Simulation summary

Formula & Symmetry & Case & Theory & Remark & Result & experimental value \\
\hline
Ti2CuGe & P4/mmm & - & optPBE-vdW & - & min. optical phonon freq. at Γ (imag. as negative) 114.9 1/cm & - \\
LiIn$_2$SbTe$_2$ & I-4m2 & biaxially strained by +1.5% in the (110) plane & PET-OMAD-S (machine-learned potential) & - & atomic volume 34 A^3/atom & - \\
BaAgZn$_2$ & Fm-3m & - & MACE-MPA-0 (machine-learned potential) & - & ΔE$_f$ 0.0 eV per atom & - \\
W2IrNi & Pmm2 & - & PBEsol & - & mean density of states in a window of roughly ±0.2 eV centred on E$_F$ 0.639 states/eV per atom; mean carrier speed at the Fermi energy 4.327 10⁵ m/s; Hill shear modulus 151.6 GPa; VRH Young's modulus 393.4 GPa; Poisson's ratio (Hill) 0.298; polycrystalline longitudinal elastic wave velocity v$_l$ 5.346 km/s & - \\
La4Sc4SeS & C2/m & - & HSE06 & - & atomic volume 28 A^3/atom & - \\
nitinol & Pmma & keeping the TiPd lattice & PBEsol & without LO-TO splitting & top zone-centre optical mode 190 1/cm & - \\
Y$_3$Ir$_2$Cu & P4/mmm & - & r²SCAN & - & intrinsic resistivity at 300 K 15 micro-ohm cm & - \\
Ag$_2$AuSbTe$_4$ & I-42m & - & PET-OMAD-S (machine-learned potential) & - & min. optical phonon freq. at Γ (imag. as negative) 20.34 1/cm & - \\
KCdP & P6$_3$/mmc & - & r²SCAN & - & atomic volume 28 A^3/atom & - \\
RbBrF2 & P63/mmc & - & PBEsol & - & orientationally averaged effective hole mass (harmonic average) 2.689 m_0; C$_{11}$ 21.10 GPa; C$_{12}$ 11.63 GPa; C$_{13}$ 13.03 GPa; C$_{33}$ 23.19 GPa & - \\
MoRh$_2$Cu & Pmmm & - & HSE06 & - & mean density of states in a window of roughly ±0.2 eV centred on E$_F$ 0.426 states/eV per atom; mean carrier speed at the Fermi energy 7.242 10⁵ m/s & - \\
KCuCl2 & R-3m & - & HSE06+BSE & - & binding energy E$_b$ of the lowest-energy direct exciton 2.562 eV & - \\
Hf3Ru2Ir & P4/mmm & - & SevenNet-l3i5 (machine-learned potential) & - & ΔE$_f$ -0.8 eV per atom & - \\
LuMoO4I & C2/m & - & HSE06 & - & calculated lowest direct bandgap 1.669 eV & - \\
YSc$_2$GaN$_4$ & Pmmm & - & HSEsol & - & calculated lowest direct bandgap 1.532 eV & - \\
Hf2Ti2O & P4/mmm & +2% uniaxial strain along [110] & r²SCAN & - & min. optical phonon freq. at Γ (imag. as negative) 134.4 1/cm & - \\
TaZrCrRu & P4mm & keeping the TaNbCrRu lattice & r²SCAN & without LO-TO splitting & top zone-centre optical mode 290 1/cm & - \\
Sr$_2$CaSnSe$_4$ & P2/m & - & HISS & - & calculated band gap 2.6 eV & - \\
NaCdP & P6$_3$/mmc & - & r²SCAN & - & calculated lowest direct bandgap 0.766 eV & - \\
ordered Sr$_{0.5}$Ca$_{1.5}$As & Immm & - & r²SCAN & - & highest zone-center phonon frequency of the computed cell 231.4 1/cm; excess enthalpy over a mechanical mixture of I4/mmm Sr$_2$As and I4/mmm Ca$_2$As 60.51 meV/atom & - \\
Ga$_4$Al$_3$As$_3$Sb$_4$ & R3m & - & r2SCAN+D3(BJ) & - & ΔE$_f$ -0.3 eV per atom & - \\
M'-type yttrium tantalate & - & - & PBEsol & - & calculated band gap 4.0 eV & optical gap 5.1 eV (at an unstated temperature, from absorption and luminescence, on a powder) \\
Rb$_2$AuCl & R3m & - & PBEsol & - & atomic volume 37 A^3/atom & - \\
bismuth telluroiodide & C2/m & - & MS-PBEl & doubtful: it includes the strain energy of another functional's geometry & ΔE$_f$ -0.3 eV per atom & BiTeI (P3m1): formation enthalpy -82.58 kJ/mol, or -0.2853 eV/atom (298 K, EMF data of Aliev and Babanly 2008) \\
Lu$_3$GaAlN$_5$ & I4mm & - & r²SCAN & - & conduction-band effective mass 0.16 m_0 & - \\
SrMgAg$_5$ & I-4m2 & - & OFR2 & doubtful: it includes the strain energy of another functional's geometry & ΔE$_f$ -0.2 eV per atom & - \\
MgSnAsP & I212121 & - & DD-RSH-CAM & - & calculated lowest direct bandgap 1.668 eV & - \\
KSeBiS & Cm & - & AFQMC & - & energy of cohesion 3.041 eV per atom & - \\
Cd$_2$Mg$_4$S$_5$Se & R3m & - & HSE06 & without LO-TO splitting & top zone-centre optical mode 397 1/cm & - \\
BeHgCdS$_3$ & Imm2 & - & SevenNet-0 (machine-learned potential) & - & min. optical phonon freq. at Γ (imag. as negative) 32.41 1/cm & - \\
Ba4Sn3GeO12 & P1 & - & PBEsol & - & bulk modulus B 48 GPa & - \\
ScIn$_2$AlN$_4$ & R3m & - & PBEsol & - & ΔE$_f$ -0.7 eV per atom & - \\